r²SCAN gives Mn₂AlCr₃S₈ (space group R-3m) a volume of 18.5 Å³ per atom.

r²SCAN predicts that HfFe4Al8 (space group I4/mmm) has a volume of 13.9 Å³ per atom.

r2SCAN+U+rVV10 predicts that NiTiF₆ (space group R-3) has a volume of 12.0 Å³ per atom.

HSE gives CoAl₂O₄ (space group Fd-3m) a volume of 9.5 Å³ per atom.

r²SCAN gives RuIn₂ (space group Fddd) a volume of 18.3 Å³ per atom.

r²SCAN predicts that Hf₄GaN₂ (space group P6₃/mmc) has a volume of 15.4 Å³ per atom.

r2SCAN+rVV10 gives SeS7 (space group P1) a volume of 26.3 Å³ per atom.

Experimentally, PdCu (Pm-3m) has a volume of 13.34 Å³/atom (diffraction). r²SCAN predicts that B2 PdCu (space group Pm-3m) has a volume of 13.2 Å³ per atom.

r²SCAN gives LiNb2O5 (space group P-1) a volume of 10.9 Å³ per atom.

r²SCAN gives Fe₄Ni₁₅Rh (space group P4/mmm) a volume of 11.0 Å³ per atom.

r²SCAN predicts that ReCo₂ (space group Fd-3m) has a volume of 11.8 Å³ per atom.

r2SCAN+rVV10 gives Rh₄Zn₃As (space group Im-3m) a volume of 13.3 Å³ per atom.

When LiAs (P21/c) is measured, the volume is 18.01 Å³/atom (diffraction). r²SCAN gives LiAs (space group P21/c) a volume of 18.1 Å³ per atom.

r²SCAN gives Ca2LaO2(AsO4) (space group Cmc21) (no spin) a volume of 14.7 Å³ per atom.

r2SCAN+rVV10 predicts that Sb₆O₁₃ (space group Imm2) has a volume of 14.3 Å³ per atom.

r²SCAN predicts that Fe₆AlGe (space group P4/mmm) has a volume of 12.1 Å³ per atom.

r2SCAN+rVV10 gives Ag₂GeSeS₂ (space group Cmc2₁) a volume of 23.1 Å³ per atom.

BEEF-vdW gives YPd₄Al₈ (space group I4/mmm) a volume of 16.5 Å³ per atom.

Experiment gives NaCaPO4 (Pna21) a volume of 12.04 Å³/atom (diffraction). r²SCAN predicts that NaCaPO4 (space group Cmcm) has a volume of 12.6 Å³ per atom.

r²SCAN gives FeCoSi₂ (space group P2₁) a volume of 10.7 Å³ per atom.

Measurements on YCrO4 (I41/amd) find a volume of 13.17 Å³/atom (diffraction). r2SCAN+U gives scheelite-type YCrO₄ a volume of 11.7 Å³ per atom.

r²SCAN gives ErPtSi (space group Pnma) a volume of 18.1 Å³ per atom.

As measured, SrCeN2 (R-3m) has a volume of 17.00 Å³/atom (diffraction). r²SCAN gives SrCeN₂ (space group R-3m) a volume of 17.1 Å³ per atom.

r2SCAN+rVV10 gives KZrS₂F (space group P2₁/m) a volume of 22.7 Å³ per atom.